{"compound": "Co2P (dicobalt phosphide)", "space_group": "Fm-3m, #225", "method": "SevenNet-0 (machine-learned potential)", "volume [Å³ per atom]": 12, "experiment": "Co2P (Pnma): volume 10.92 Å³/atom (diffraction)"}
{"compound": "Cu1 Ir1", "space_group": "P4/mmm, #123", "method": "PBE", "volume [Å³ per atom]": 13}
{"compound": "La1 Ru2 Si2", "space_group": "I4/mmm, #139", "method": "LAK", "volume [Å³ per atom]": 18}
{"compound": "RhPtAl2", "space_group": "P4/mmm", "method": "LDA", "volume [Å³ per atom]": 13}
{"compound": "CuAu-ordered GaAlAs2", "space_group": "P-4m2, #115", "system": "ε_[001] = +1.6%, uniaxial", "method": "AM05", "volume [Å³ per atom]": 23}
{"compound": "hcp Re", "space_group": "P63/mmc", "method": "PET-MAD-S 1.6 (machine-learned potential)", "volume [Å³ per atom]": 15, "experiment": "volume 14.71 Å³/atom (diffraction)"}
{"compound": "D022 TaAl3", "space_group": "I4/mmm", "system": "-2.4% biaxial strain in the (110) plane", "method": "PBEsol", "volume [Å³ per atom]": 15, "experiment": "unstrained TaAl3 (I4/mmm): volume 15.75 Å³/atom (293 K, diffraction)"}